Simulation summary

DFT-PBE gives Sr3CrN3 (P63/m) (+2% uniaxial strain along [0001]) a cell volume per atom of 20.0 Å3/atom.

MACE-MPA-0 (machine-learned potential) predicts that HAlO₂ (R3m) has a cell volume per atom of 8.0 Å3/atom. As measured, HAlO2 (Pnma) has a volume of 7.38 Å³/atom (diffraction).

EAM (force field) predicts that Ti2CuAl (P4/mmm) has a cell volume per atom of 16.0 Å3/atom.

vdW-DF-cx gives Al₂NP (P3̄m1) a cell volume per atom of 11.8 Å3/atom.

DFT-PBE gives CoNiGeSi (Pm) a cell volume per atom of 12.8 Å3/atom.

DFT (LDA) gives the copper indium aluminum oxide Cu₂InAlO₄ (P3̄m1) a cell volume per atom of 11.5 Å3/atom.

DFT-PBEsol predicts that Cd₃Se₂Te (Cmc2₁) (+2% (010) biaxial strain) has a cell volume per atom of 30.8 Å3/atom.

DFT-PBE gives Ga8P7As (F-43m) a cell volume per atom of 21.2 Å3/atom.

Tersoff (force field) predicts that ordered Ge₀.₆₂₅Si₀.₃₇₅ (Cm) has a cell volume per atom of 21.6 Å3/atom.

SevenNet-0 (machine-learned potential) predicts that the hafnium tantalum oxide HfTa₃O₈ (R3̄) (under an applied pressure of 3 GPa) has a cell volume per atom of 11.1 Å3/atom.

DFT-PBE gives In8N5As3 (Pm) a cell volume per atom of 20.3 Å3/atom.

DFT-r2SCAN gives the lead niobium titanium oxide Pb₂NbTiO₆ (R3m) a cell volume per atom of 12.9 Å3/atom.

DFT-PBEsol predicts that the titanium cobalt germanide TiCo₆Ge₆ (P6/mmm) (-2% (112̄0) biaxial strain) has a cell volume per atom of 12.2 Å3/atom.

GFN1-xTB (tight binding) predicts that ordered Hf₀.₂₅Ti₀.₇₅N (Cmmm) (+1% (001) biaxial strain) has a cell volume per atom of 9.4 Å3/atom.

MACE-MPA-0+D3(BJ) (machine-learned potential) predicts that Al2S3 (Cc) has a cell volume per atom of 21.2 Å3/atom.

DFT-r2SCAN gives B2 AlNi (Pm3̄m) (+1.6% (111) biaxial strain) a cell volume per atom of 12.0 Å3/atom. In the lab, unstrained AlNi (Pm-3m) shows a volume of 11.96 Å³/atom (diffraction).